First-principles data

| Compound | Space group | System | Theory | Remark | Result | expt. |
|---|---|---|---|---|---|---|
| NbVReMoB4 | Amm2, No. 38 | m/n superlattice, m = 2, n = 2 | r2SCAN | - | calculated electronic band gap 0.0 eV | - |
| Sc2Ag2Cu2InGa | P-4m2, No. 115 | m/n superlattice, m = 2, n = 2 | HSE06 | - | E_form -0.3 eV per atom | - |
| SrPb2 | P-3m1, No. 164 | - | vdW-DF2 | - | K_0 26 GPa | - |
| HfCu3 | Pm-3m, No. 221 | - | PET-OMat-S (machine-learned potential) | - | E_form 0.1 eV per atom | - |
| NbSe2H | R3m, No. 160 | - | SCAN+rVV10 | - | E_form -0.8 eV per atom | - |
| Cr4CoRh | Pmma, No. 51 | m/n superlattice, m = 2, n = 2 | PBEsol+DMFT | - | largest lasting magnetic moment of any d shell in the paramagnetic regime 0.462 Bohr magnetons; instantaneous d-shell moment (maximum over sites) 1.938 Bohr magnetons; quasi-particle mass in units of the bare band mass 1.432 | - |
| Sr2Au | Fm-3m, No. 225 | - | rSCAN | - | density of states within about 0.4 eV of the Fermi energy 0.950 states/eV per atom | - |
| scheelite-type CaMoO4 | I41/a | - | PBEsol | - | volume per atom 13 Å³ per atom | volume = 12.98 Å³/atom (diffraction) |
| CoNi | P4/nmm | 4 + 4 superlattice | PBEsol | - | calculated electronic band gap 0.0 eV | - |
| Mg2Cd2CoCu3 | P4/mmm, No. 123 | m/n superlattice, m = 2, n = 2 | HSE06 | doubtful: it includes the strain energy of another functional's geometry | E_form 0.0 eV per atom | - |
| BaSrAu3Al4As | P-4m2, No. 115 | m/n superlattice, m = 2, n = 2 | PET-OMat-S (machine-learned potential) | - | volume per atom 22 Å³ per atom | - |
| VNiGe | P-6m2, No. 187 | - | OFR2 | doubtful: it includes the strain energy of another functional's geometry | E_form -0.3 eV per atom | - |
| Ti2AgAu | Pmm2, No. 25 | m/n superlattice, m = 3, n = 3 | r2SCAN | - | volume per atom 17 Å³ per atom | - |
| Cr4CoNiB4 | Pmmn | 2 + 2 superlattice | MACE-MPA-0 (machine-learned potential) | - | Voigt–Reuss–Hill shear modulus 181.2 GPa; E_VRH 450.7 GPa; Hill-averaged Poisson ratio 0.243; longitudinal sound speed in the polycrystalline material 8.708 km s⁻¹; polycrystalline shear wave velocity 5.071 km s⁻¹; Debye temperature from elastic wave velocities 814.6 K | - |
| SiS2 | - | sheet | HSE06+D3 | - | electron affinity χ 4.7 eV | - |
| Mo2Fe3Co2Ni3 | Pc | 2 + 2 superlattice | PBEsol | - | mean nearest-neighbour (NN) distance of iron for a coordination number of 14 2.667 Å; mean nearest-neighbour (NN) distance of nickel for a coordination number of 14 2.663 Å | - |
| Mo2C | P-3m1, No. 164 | - | HSE06 | - | calculated electronic band gap 0.0 eV | Mo2C (hexagonal, L'3 type, P63/mmc): band gap = 0 eV (a metal, no gap) |
| Cu2TlInSe4 | I-4, No. 82 | m/n superlattice, m = 1, n = 1 | r2SCAN | - | ρ 6.290 g cm⁻³; mean nearest-neighbour distance 2.479 Å; unit cell dimension a 5.847 Å; c-axis length 11.77 Å; mean nearest-neighbour (NN) distance of indium for a coordination number of 4 2.628 Å; mean nearest-neighbour (NN) distance of thallium for a coordination number of 4 2.715 Å | - |
| YLuTa2S8 | P2/m, No. 10 | m/n superlattice, m = 1, n = 1 | r2SCAN+D3(BJ) | - | hole conductivity effective mass (directional harmonic mean) 0.650 m₀ | - |
| MgAlB4 | P6/mmm, No. 191 | m/n superlattice, m = 1, n = 1 | PBEsol | - | volume per atom 9 Å³ per atom | - |
| chalcopyrite CuInS2 | I-42d | - | N12 | - | E_form -0.4 eV per atom | formation enthalpy = -222 kJ/mol, or -0.574 eV per atom (give or take 0.034, from 902 to 1,110 K, by Knudsen-cell mass spectrometry) |
| Rb2ZrI3Br3 | R3m, No. 160 | m/n superlattice, m = 1, n = 1 | r2SCAN | - | hole conductivity effective mass (directional harmonic mean) 0.785 m₀ | - |
| BaAg2Pd | Cmcm | - | PBEsol | - | density of states within about 0.4 eV of the Fermi energy 0.396 states/eV per atom | - |
| TaFe2Ni2Zn | P-4m2, No. 115 | m/n superlattice, m = 2, n = 2 | LDA | doubtful | volume per atom 11 Å³ per atom | - |